Simulation summary

Compound; Symmetry; System; Functional; Volume [A^3/atom]; experiment
lithium lead chloride (LiPbCl₃); No. 6; -; DFT-PBEsol; 29; -
TaNbO₂Br₄I₂; No. 8; +0.8% strain applied along the [001] axis; rVV10; 28; -
LiYSSe; No. 160; -; hybrid DFT (HSE06); 22; -
Y2Ir2In; Immm; -1.5% biaxial strain in the (100) plane; DFT-PBEsol; 21; -
ScAg₃As₂O₈; No. 12; at 8 gigapascals; DFT-PBEsol; 12; -
magnesium tin oxide (Mg₃SnO); No. 221; -; DFT (r2SCAN); 16; -
Ti₆SiSn₂; No. 189; -; PET-MAD-S 1.6 (machine-learned potential); 18; -
tantalum titanium germanide (Ta₂Ti₃Ge); No. 166; -; hybrid DFT (HSE06); 17; -
CdBe3S3Se; Pmm2; +3% uniaxial strain along [100]; DFT (r2SCAN); 18; -
MgIrZn2; P4/mmm; -; DFT-PBEsol; 14; -
strontium calcium lead selenide (SrCa₂PbSe₄); No. 10; -; DFT-PBEsol; 27; -
SiC; C2/m; -; DFT (r2SCAN); 11; SiC (R3m): volume 10.36 Å³/atom (diffraction)
Zn₄AsPN₆; No. 8; biaxially strained by +2% in the (010) plane; PET-OMAD-S (machine-learned potential); 11; -
barium tantalum oxide (Ba₅Ta₄O₁₅); No. 164; biaxially strained by +2% in the (0001) plane; DFT (r2SCAN); 15; unstrained Ba5Ta4O15 (P-3m1): volume 14.29 Å³/atom (298 K, diffraction)
Zn₂SnTe₃Se; No. 8; -; DFT (r2SCAN); 31; -
L10 NiFe; No. 123; -1.5% strain applied along the [100] axis; DFT (r2SCAN); 11; unstrained NiFe (P4/mmm): volume 11.49 Å³/atom (diffraction)
yttrium gold germanide (YAu₂Ge₂); No. 139; at 6 gigapascals; r2SCAN+SOC; 19; -
RbKBaSrBr₆; No. 146; -; DFT (r2SCAN); 42; -
BaSrZn₂SiGe; No. 156; -; PET-MAD-S 1.6 (machine-learned potential); 26; -
RuCuAl₂ intermetallic; No. 225; -; DFT (r2SCAN); 13; -
TiRu₂PtAl₂ intermetallic; No. 65; -; hybrid DFT (HSE06); 14; -
Ti3Ru2CoAl3; P-62m; -; hybrid DFT (HSE06); 14; -
NaCdPO4; I-4; -3% biaxial strain in the (100) plane; MACE-MPA-0 (machine-learned potential); 16; unstrained NaCdPO4 (Pna21): volume 12.71 Å³/atom (diffraction)
PtNO₂F₆; No. 65; at 4.5 gigapascals; rVV10; 12; -
layered LiRhO₂; -; -; DFT (LDA); 9; -
fluorite titanium(IV) oxide; -; -; PET-OMat-S (machine-learned potential); 9; TiO2 (P42/mnm): volume 10.39 Å³/atom (300 K, diffraction)
B20 cobalt monosilicide; -; -; hybrid DFT (HSE06); 10; -
Ta₂V₂CN; No. 156; -; DFT (r2SCAN); 12; -
Ta₂Nb₄CN₂; No. 5; -; SevenNet-0 (machine-learned potential); 14; -
TiW₄ intermetallic; No. 166; -; DFT-PBEsol; 16; -
AgAuCl4; C2/c; +1% biaxial strain in the (001) plane; HSE06+D3(BJ); 24; unstrained AgAuCl4 (C2/c): volume 24.88 Å³/atom (diffraction)
Li2GeSe3; Imm2; -; rev-vdW-DF2; 24; -